BEEF-vdW predicts that Sc4Au3Zn (space group P4/mmm) has a C33 of 122.2 GPa, a C44 of 50.60 GPa, an isotropic Poisson ratio (VRH) of 0.312, a polycrystalline longitudinal sound velocity of 3.978 km/s, a polycrystalline shear wave velocity of 2.078 km/s and a θD from the mean sound velocity of 255.9 K.
HSE06 hybrid DFT predicts that tetragonal Ag₂Y₃La (space group P4/mmm) has a C33 of 63.86 GPa, a C44 of 29.51 GPa, an isotropic Poisson ratio (VRH) of 0.282, a polycrystalline longitudinal sound velocity of 3.566 km/s, a polycrystalline shear wave velocity of 1.964 km/s and a θD from the mean sound velocity of 213.7 K.
GGA-PBEsol predicts that hexagonal In₃TiC₃ (space group P6₃/mmc) has a C33 of 100.1 GPa, a C44 of 28.27 GPa, an isotropic Poisson ratio (VRH) of 0.347, a polycrystalline longitudinal sound velocity of 4.828 km/s, a polycrystalline shear wave velocity of 2.335 km/s and a θD from the mean sound velocity of 316.8 K.
r2SCAN meta-GGA gives rhombohedral B₂AsSb (space group R3m) (constrained to the B₂PSb lattice) a C33 of 357.1 GPa, a C44 of 105.8 GPa, an isotropic Poisson ratio (VRH) of 0.199, a polycrystalline longitudinal sound velocity of 7.162 km/s, a polycrystalline shear wave velocity of 4.392 km/s and a θD from the mean sound velocity of 587.4 K.
HSE06 hybrid DFT gives rhombohedral V₂Ti₂C₃N (space group R3̄m) a C33 of 597.6 GPa, a C44 of 239.1 GPa, an isotropic Poisson ratio (VRH) of 0.209, a polycrystalline longitudinal sound velocity of 10.55 km/s, a polycrystalline shear wave velocity of 6.400 km/s and a θD from the mean sound velocity of 1007 K. Experiment gives V2Ti2C3N (alloy, Fm-3m) a Poisson's ratio of 0.2 (sound velocity).
HSE06 hybrid DFT gives tetragonal Tl₂La₄O (space group I4/mmm) a C33 of 86.30 GPa, a C44 of 22.93 GPa, an isotropic Poisson ratio (VRH) of 0.278, a polycrystalline longitudinal sound velocity of 3.588 km/s, a polycrystalline shear wave velocity of 1.988 km/s and a θD from the mean sound velocity of 212.1 K.
GGA-PBEsol gives hexagonal Ga₃Ag₂Sr (space group P6/mmm) a C33 of 157.7 GPa, a C44 of 36.07 GPa, an isotropic Poisson ratio (VRH) of 0.278, a polycrystalline longitudinal sound velocity of 4.031 km/s, a polycrystalline shear wave velocity of 2.237 km/s and a θD from the mean sound velocity of 275.0 K.
r2SCAN meta-GGA predicts that tetragonal Bi₃Ca₇O₂ (space group I4/mmm) has a C33 of 39.39 GPa, a C44 of 31.60 GPa, an isotropic Poisson ratio (VRH) of 0.267, a polycrystalline longitudinal sound velocity of 3.852 km/s, a polycrystalline shear wave velocity of 2.170 km/s and a θD from the mean sound velocity of 245.2 K.
HSE06+D3 gives rhombohedral hexabromodisilane (space group R3̄) (constrained to the SiI₃ lattice) a C33 of 2.36 GPa, a C44 of 0.42 GPa and an isotropic Poisson ratio (VRH) of 0.217.
r2SCAN meta-GGA predicts that tetragonal MoV₂Si₂ (space group P4/mbm) has a C33 of 298.9 GPa, a C44 of 139.6 GPa, an isotropic Poisson ratio (VRH) of 0.252, a polycrystalline longitudinal sound velocity of 7.793 km/s, a polycrystalline shear wave velocity of 4.486 km/s and a θD from the mean sound velocity of 624.3 K.
HSE03 gives tetragonal ordered Ba₃Mg₀.₅Hg₀.₅ (space group I4/mmm) a C33 of 16.08 GPa, a C44 of 8.50 GPa, an isotropic Poisson ratio (VRH) of 0.217, a polycrystalline longitudinal sound velocity of 2.287 km/s, a polycrystalline shear wave velocity of 1.375 km/s and a θD from the mean sound velocity of 120.2 K.
GGA-PBEsol gives tetragonal cadmium orthosilicate (space group I4/mmm) a C33 of 268.8 GPa, a C44 of 68.51 GPa, an isotropic Poisson ratio (VRH) of 0.331, a polycrystalline longitudinal sound velocity of 6.408 km/s, a polycrystalline shear wave velocity of 3.222 km/s and a θD from the mean sound velocity of 491.3 K.
HSE06 hybrid DFT predicts that hexagonal LuKTe₂ (space group P6₃/mmc) has a C33 of 51.92 GPa, a C44 of 16.57 GPa, an isotropic Poisson ratio (VRH) of 0.246, a polycrystalline longitudinal sound velocity of 3.118 km/s, a polycrystalline shear wave velocity of 1.809 km/s and a θD from the mean sound velocity of 183.1 K.
r2SCAN meta-GGA predicts that tetragonal ordered Sn₀.₅Ge₂Si₀.₅N₄ (space group I4̄) has a C33 of 276.8 GPa, a C44 of 138.0 GPa, an isotropic Poisson ratio (VRH) of 0.289, a HV (empirical estimate) of 14.88 GPa, a polycrystalline longitudinal sound velocity of 7.697 km/s and a polycrystalline shear wave velocity of 4.191 km/s.
HSE06 hybrid DFT predicts that trigonal Sn₂NiPd₂Au (space group P3m1) has a C33 of 216.1 GPa, a C44 of 17.12 GPa, an isotropic Poisson ratio (VRH) of 0.412, a polycrystalline longitudinal sound velocity of 3.905 km/s, a polycrystalline shear wave velocity of 1.510 km/s and a θD from the mean sound velocity of 200.5 K.
GGA-PBEsol gives trigonal Nb₂Ta₄C₃ (space group P3m1) a C33 of 498.2 GPa, a C44 of 119.3 GPa, an isotropic Poisson ratio (VRH) of 0.277, a polycrystalline longitudinal sound velocity of 5.883 km/s, a polycrystalline shear wave velocity of 3.269 km/s and a θD from the mean sound velocity of 453.2 K.
r2SCAN meta-GGA gives rhombohedral Al₄NiRu₂ (space group R3̄m) a C33 of 215.9 GPa, a C44 of 52.87 GPa, an isotropic Poisson ratio (VRH) of 0.333, a polycrystalline longitudinal sound velocity of 6.351 km/s, a polycrystalline shear wave velocity of 3.177 km/s and a θD from the mean sound velocity of 438.5 K.
GGA-PBEsol predicts that trigonal NbTa₂Ge₃C₆ (space group P3m1) has a C33 of 361.5 GPa, a C44 of 34.94 GPa, an isotropic Poisson ratio (VRH) of 0.331, a polycrystalline longitudinal sound velocity of 6.018 km/s, a polycrystalline shear wave velocity of 3.028 km/s and a θD from the mean sound velocity of 429.8 K.
r2SCAN+D3(BJ) predicts that Sn2S3Te (space group P3m1) has a C33 of 28.23 GPa, a C44 of 7.91 GPa and an isotropic Poisson ratio (VRH) of 0.292.
GGA-PBEsol gives tetragonal BeCd₃S₃Se (space group P4/mmm) a C33 of 153.5 GPa, a C44 of 39.09 GPa, an isotropic Poisson ratio (VRH) of 0.295, a polycrystalline longitudinal sound velocity of 4.960 km/s, a polycrystalline shear wave velocity of 2.673 km/s and a θD from the mean sound velocity of 333.0 K.
GGA-PBEsol predicts that Sc2AsSb (space group P63/mmc) has a C33 of 135.0 GPa, a C44 of 72.01 GPa, an isotropic Poisson ratio (VRH) of 0.263, a polycrystalline longitudinal sound velocity of 5.171 km/s, a polycrystalline shear wave velocity of 2.933 km/s and a θD from the mean sound velocity of 345.2 K.
GGA-PBEsol predicts that trigonal Sr₃Ga₃Ge₂TaO₁₄ (space group P321) has a C33 of 190.0 GPa, a C44 of 48.17 GPa, an isotropic Poisson ratio (VRH) of 0.306, a polycrystalline longitudinal sound velocity of 5.339 km/s, a polycrystalline shear wave velocity of 2.825 km/s and a θD from the mean sound velocity of 395.1 K.
HSE06 hybrid DFT gives tetragonal YMg₄Sr₃ (space group P4/mmm) a C33 of 33.35 GPa, a C44 of 23.83 GPa, an isotropic Poisson ratio (VRH) of 0.213, a polycrystalline longitudinal sound velocity of 4.140 km/s, a polycrystalline shear wave velocity of 2.499 km/s and a θD from the mean sound velocity of 252.2 K.
GGA-PBEsol gives Ta2Cu2C (space group R-3m) a C33 of 263.9 GPa, a C44 of 93.09 GPa, an isotropic Poisson ratio (VRH) of 0.320, a polycrystalline longitudinal sound velocity of 4.872 km/s, a polycrystalline shear wave velocity of 2.505 km/s and a θD from the mean sound velocity of 352.1 K.
GGA-PBEsol gives tetragonal cadmium aluminate (space group P4̄2m) a C33 of 171.2 GPa, a C44 of 33.69 GPa and an isotropic Poisson ratio (VRH) of 0.346.
r2SCAN meta-GGA gives tetragonal LaMg₄Ge₃ (space group P4/mmm) (remark: doubtful) a C33 of 100.6 GPa.
GGA-PBEsol predicts that trigonal W₅Nb₄ (space group P3̄m1) has a C33 of 373.8 GPa, a C44 of 112.0 GPa, an isotropic Poisson ratio (VRH) of 0.327, a polycrystalline longitudinal sound velocity of 5.174 km/s, a polycrystalline shear wave velocity of 2.623 km/s and a θD from the mean sound velocity of 344.6 K.
DFT-LDA predicts that hexagonal LiCaAs (space group P6̄m2) has a C33 of 100.4 GPa, a C44 of 21.26 GPa, an isotropic Poisson ratio (VRH) of 0.230, a polycrystalline longitudinal sound velocity of 5.269 km/s, a polycrystalline shear wave velocity of 3.119 km/s and a θD from the mean sound velocity of 377.6 K.
r2SCAN meta-GGA predicts that RbCaSbCl6 (space group P312) has a C33 of 12.11 GPa, a C44 of 6.97 GPa, an isotropic Poisson ratio (VRH) of 0.337, a polycrystalline longitudinal sound velocity of 2.901 km/s, a polycrystalline shear wave velocity of 1.439 km/s and a θD from the mean sound velocity of 148.6 K.
GGA-PBEsol predicts that tetragonal ordered HgGe₀.₅Si₀.₅P₂ (space group I4̄) has a C33 of 110.0 GPa, a C44 of 53.91 GPa, an isotropic Poisson ratio (VRH) of 0.282, a polycrystalline longitudinal sound velocity of 4.712 km/s, a polycrystalline shear wave velocity of 2.597 km/s and a θD from the mean sound velocity of 309.9 K.
GGA-PBEsol predicts that rhombohedral Al₂Mg₃S₆ (space group R3) (constrained to the Mg₃Al₂Se₆ lattice) has a C33 of 57.14 GPa, a C44 of 17.46 GPa, an isotropic Poisson ratio (VRH) of 0.202, a polycrystalline longitudinal sound velocity of 5.319 km/s, a polycrystalline shear wave velocity of 3.249 km/s and a θD from the mean sound velocity of 360.3 K.
HSE06 hybrid DFT gives rhombohedral TlLaSeTe (space group R3m) a C33 of 42.92 GPa, a C44 of 19.15 GPa, an isotropic Poisson ratio (VRH) of 0.257, a polycrystalline longitudinal sound velocity of 2.877 km/s, a polycrystalline shear wave velocity of 1.646 km/s and a θD from the mean sound velocity of 166.0 K.